DFT results

cubic MgIr₂In (space group Fm3̄m, #225) by GGA-PBEsol => atomic volume 15.5 A^3/atom
B2S3 (space group Cmc21), +0.5% uniaxial strain along [100] by r²SCAN => atomic volume 14.4 A^3/atom; vs experimental value: unstrained B2S3 (P21/c): volume 20.04 Å³/atom (diffraction)
tetragonal NbMo₅ (space group P4/mmm, #123) by GGA-PBEsol => atomic volume 15.7 A^3/atom
hexagonal HfB₂ by GGA-PBEsol => atomic volume 9.7 A^3/atom; vs experimental value: volume 9.90 Å³/atom (diffraction)
orthorhombic YInSe₃ (space group Pnma, #62) by GGA-PBEsol => atomic volume 24.4 A^3/atom
CsScO2 (space group P63/mmc) by MACE-MPA-0 (machine-learned potential) => atomic volume 16.6 A^3/atom
orthorhombic ordered BaZn₂AlSi₀.₅Ge₀.₅ (space group Amm2, #38) by HISS => atomic volume 21.8 A^3/atom
cubic TaRhNi₄ (space group F4̄3m, #216) by r2SCAN+rVV10 => atomic volume 11.8 A^3/atom
rhombohedral KSmTe₂ (space group R3̄m, #166) by GGA-PBEsol => atomic volume 36.1 A^3/atom
cubic Zr₆GaSb (space group Pm3̄, #200) by mBEEF => atomic volume 21.2 A^3/atom
InGa2Al (space group R-3m) by PET-MAD-S 1.6 (machine-learned potential) => atomic volume 19.5 A^3/atom
WTa2Mo3 (space group Cmm2) by SOGGA => atomic volume 16.0 A^3/atom